Formula, Space group, Case, Method, Remark, Incompressibility [GPa], experiment
LiAg7, Fm-3m, -, DFT (PBEsol), -, 102, -
delta-TaN, Fm3̄m, -, AM05, -, 361, TaN (phase not stated): bulk modulus = 288 GPa
TiCoNiSi3, R3m, -, PET-OMat-S (machine-learned potential), -, 151, -
Nb₃WO₈, P2/m, -, PET-MAD-S 1.6 (machine-learned potential), -, 222, -
IrPd₃, P6̄m2, -, SevenNet-l3i5 (machine-learned potential), -, 199, -
PtNiAgCu₅, Pmm2, -, EAM (force field), -, 114, -
Ga₄BAs₂Sb₃, R3m, -, PET-MAD-S 1.6 (machine-learned potential), -, 62, -
FeCoSi, P3̄m1, -, PET-OMat-S (machine-learned potential), -, 196, -
Ru₂RhNiAl₄, R3̄m, -, PET-OMat-S (machine-learned potential), -, 187, -
Cu8SbAs3, Amm2, -, PET-OMAD-S (machine-learned potential), -, 113, -
diamond-cubic Ge, -, -, DFT (PBE), -, 60, bulk modulus = 75 GPa (4-coordinated)
Na2NiO2, I4/mmm, -, MACE-MPA-0 (machine-learned potential), doubtful: it relaxed to a cell whose proportions differ from the given one's by over 8%, 34, -
NbRh₃, Pm3̄m, under 7.5 GPa, PET-OMat-S (machine-learned potential), -, 276, -
TiMo, Cmmm, -, r2SCAN meta-GGA, -, 184, -
Mg₆ZnSn, P4/mmm, -, SevenNet-0 (machine-learned potential), -, 40, -
Rb₂Cs₂PI, R3̄m, -, PBE+D3(BJ), -, 9, -
CsCl-type LaIn, -, -, DFT-LDA, -, 59, -
MoIr₉, P6̄m2, -, PET-OMat-S (machine-learned potential), -, 321, -
Sn2SSe, R-3m, on the lattice of Ge2SSe, DFT (PBE), -, 111, -
Al₃SbAs₂, P3m1, -, DFT (PBE), -, 60, -
Be₅Sc, P6/mmm, -, vdW-DF-cx, -, 112, -
TaNbN₂, P3m1, -, PET-OMAD-S (machine-learned potential), -, 250, -
rock-salt TiC, -, -, DFT (PBEsol), -, 269, "bulk modulus = 242 GPa (cubic, polycrystal, 293 K)"
CuAl₃, Cmmm, -, EAM (force field), -, 160, -
SrCuOS, Cmcm, -, DFT (PBEsol), -, 63, -
Ag₂HgSiTe₄, I4̄2m, -, DFT (PBEsol), -, 48, -
PdHgP₄, Pc, -, PET-MAD-S 1.6 (machine-learned potential), -, 76, -
Al₅NP₄, Imm2, -, PET-OMAD-S (machine-learned potential), -, 94, -
Ge₂SeTe, Cm, "Cm site ordering, fraction of unlike pairs = 39%", PET-OMat-S (machine-learned potential), -, 30, "Ge2SeTe (alloy, R3m): bulk modulus = 43 GPa (synchrotron powder XRD in a diamond anvil cell)"
CdCu₅, P6/mmm, -, PET-OMAD-S (machine-learned potential), -, 121, -
Ta₂VP₃, P6̄, -, vdW-DF-cx, -, 156, -
BaLiTeF, P4/nmm, -, DFT (PBEsol), -, 39, -